DFT results

r2SCAN+U run on CrGe2O6 in Cmmm finished: volume = 9 Å^3/atom
r2SCAN+rVV10 run on BaPd2P2 in P4/mmm finished: volume = 21 Å^3/atom
r2SCAN+U run on MnF3 in C2221 finished: volume = 12 Å^3/atom [experiment: MnF3 (C2/c): volume = 12.55 Å³/atom (diffraction)]
r2SCAN meta-GGA run on Cs2Sb4O7 in C2 finished: volume = 26 Å^3/atom
r2SCAN+rVV10 run on MnF2·2H2O in C2/m finished: volume = 9 Å^3/atom
DFT (PBE) run on CePt2SiP in P4/nmm finished: volume = 18 Å^3/atom
r2SCAN meta-GGA run on Co in P63/mmc finished: volume = 11 Å^3/atom [experiment: Co (Fm-3m): volume = 11.17 Å³/atom (diffraction)]
r2SCAN meta-GGA run on Tl2ZnSe4 in I-4 finished: volume = 28 Å^3/atom
r2SCAN+D4 run on Li2Cd(CO3)2 in R-3 finished: volume = 10 Å^3/atom
r2SCAN meta-GGA run on Zr6FeSb in P42/mnm finished: volume = 21 Å^3/atom
r2SCAN meta-GGA run on Tl2CrCl4 in I4/mmm finished: volume = 28 Å^3/atom
r2SCAN meta-GGA run on Li2HgSiO4 in I-42m finished: volume = 11 Å^3/atom
r2SCAN meta-GGA run on BaCu2GeS4 in I-42m finished: volume = 21 Å^3/atom [experiment: BaCu2GeS4 (P31): volume = 21.65 Å³/atom (diffraction)]
r2SCAN+rVV10 run on Na3Mo2Br9 in Cm finished: volume = 28 Å^3/atom
r2SCAN meta-GGA run on HgGa2O2Se2 in P21 finished: volume = 20 Å^3/atom
r2SCAN+rVV10 run on NdSn4Sb4 in P-3m1 finished: volume = 30 Å^3/atom
r2SCAN+U run on Mn5Sb2F30 in P-1 finished: volume = 12 Å^3/atom
DFT (PBE) run on RbTiSe2 in R-3m finished: volume = 26 Å^3/atom
r2SCAN meta-GGA run on BaRh2Si2 in I4/mmm finished: volume = 21 Å^3/atom
DFT (PBE) run on Ce2Ir4Si3P in P4mm finished: volume = 17 Å^3/atom
DFT (PBE) run on kesterite-type Cu2ZnSnS4 finished: volume = 20 Å^3/atom [experiment: volume = 20.02 Å³/atom (293 K, diffraction)]
DFT (PBE) run on Er2HfO4Br2 in Ccce finished: volume = 19 Å^3/atom
r2SCAN meta-GGA run on EuPdIn2 in Cmcm finished: volume = 24 Å^3/atom
DFT (PBE) run on LiSbF6 in R-3 finished: volume = 15 Å^3/atom
DFT (PBEsol) run on TaNbN2 in I-42m finished: volume = 10 Å^3/atom
r2SCAN meta-GGA run on Li3Ti4O9 in Cm finished: volume = 10 Å^3/atom
r2SCAN+rVV10 run on HoScO2Cl2 in Pmmn finished: volume = 18 Å^3/atom
r2SCAN meta-GGA run on Cr3Si-type Ti3Hg finished: volume = 17 Å^3/atom [experiment: volume = 17.44 Å³/atom (diffraction)]
DFT (PBE) run on UW4C4 in I4/m finished: volume = 12 Å^3/atom
r2SCAN+rVV10 run on (H3O)F in Pnma finished: volume = 7 Å^3/atom [experiment: volume = 8.03 Å³/atom (diffraction)]
r2SCAN meta-GGA run on Na2LiSn2 in I41/a finished: volume = 24 Å^3/atom
DFT (PBE) run on TaWSi in Pnma finished: volume = 16 Å^3/atom